First-principles data

Compound & Space group & System & Method & Remark & Result & experimental value \\
\hline
SnGeSiO$_6$ & P2, monoclinic & - & WC & doubtful & hole conductivity effective mass (directional harmonic mean) 2.754 mₑ & - \\
MnNiP2S6 & C2 & +2.4% biaxial strain in the (001) plane & HSE06 & - & computed E$_{gap}$ 2.35 eV & - \\
CsAsTe$_2$ & P4/mbm, tetragonal & - & PET-MAD-S 1.6 (machine-learned potential) & - & bulk modulus 17 GPa & - \\
K$_2$TaNbO$_6$ & R3m, rhombohedral & pressurized to 4 GPa & PBEsol & doubtful & hole conductivity effective mass (directional harmonic mean) 1.433 mₑ & - \\
La$_3$Ta$_2$N$_3$O$_4$ & I$\bar{4}$m2, tetragonal & -2.25% [110] uniaxial strain & r²SCAN & - & lattice parameter a 4.021 Å; c 20.84 Å; density ρ 8.723 g/cm³; mean distance to the closest neighbouring atom 2.169 Å; d$_{min}$(O–first shell) 2.017 Å; distance from oxygen to the furthest atom in its first coordination sphere 2.332 Å & - \\
HfZr$_3$O$_8$ & P$\bar{4}$m2, tetragonal & +4.5% shear deformation between [001] and [110] & PBEsol & - & strain energy per atom 2.220 meV/atom; stress in shear 1.463 GPa & - \\
LaAl$_3$C$_3$ & P6$_3$/mmc, hexagonal & - & PW91 & - & density of states within about 0.4 eV of the Fermi energy 0.166 states/eV per atom & - \\
CrBr2 & C2/m & at 6 GPa & rVV10 & not the ground state & lattice parameter a 6.639 Å; length of lattice vector b 3.598 Å; c 5.718 Å; density ρ 5.160 g/cm³; mean distance to the closest neighbouring atom 2.534 Å; d$_{min}$(Br–first shell) 2.534 Å & CrBr2 (monoclinic ribbon-chain layered, distorted CdI2-type, C2/m): a = 7.129, b = 3.642, c = 6.258 Å (single crystal, 300 K, single-crystal XRD, on the paper's own axes); CrBr2 (monoclinic, C2/m) at ambient pressure: density 4.236 g/cm³ (298 K) \\
WSbI & P$\bar{6}$m2, hexagonal & pressurized to 4.5 GPa & rev-vdW-DF2 & - & lattice parameter a 3.324 Å; c 14.15 Å; density ρ 10.61 g/cm³; mean distance to the closest neighbouring atom 2.782 Å; d$_{min}$(W–first shell) 2.767 Å; distance from tungsten to the furthest atom in its first coordination sphere 2.796 Å & - \\
HfSn$_3$O$_8$ & I$\bar{4}$2m, tetragonal & pressurized to 5 GPa & HSE06@PBE & - & computed E$_{gap}$ 3.56 eV & - \\
Rb2TaVO6 & C2/m & - & PBE+U & - & lattice parameter a 9.525 Å; length of lattice vector b 8.319 Å; c 8.238 Å; interaxial angle β in the conventional cell 94.90 deg & - \\
TiGeO$_4$ & Cmmm, orthorhombic & biaxially strained by +2% in the (100) plane & r²SCAN & - & mean atomic volume 10.2 A^3/atom & - \\